At the LDA level, AlSb (P4/nmm) shows a cell volume per atom of 22.0 A^3/atom. In the lab, AlSb (F-43m) shows a volume of 28.86 Å³/atom (diffraction).
At the PBEsol level, Co (Fm-3m) (uniaxial strain ∥ [110]: -1.5%) shows a total magnetic moment per atom of 1.60 μB per atom. In experiments on unstrained Co (close-packed cubic, Fm-3m), the saturation moment per atom is 1.7 μB.
According to PBEsol, Y3Si6N11 (P4bm) (+0.5% biaxial strain in the (001) plane) has a lattice constant a of 9.939 angstrom, a c-axis lattice parameter of 4.839 angstrom, a crystallographic density Dx of 4.095 g/cm^3, an average distance from each atom to its closest neighbor of 1.815 angstrom, a shortest Si–neighbor distance in the first coordination shell of 1.683 angstrom and a maximum first-shell bond length around silicon of 1.755 angstrom.
According to PBEsol, zinc-blende CdTe (F-43m) (+0.5% uniaxial strain along [111]) has an E_strained − E_unstrained of 0.117 meV/atom and a uniaxial normal stress (compression negative) of 0.256 GPa.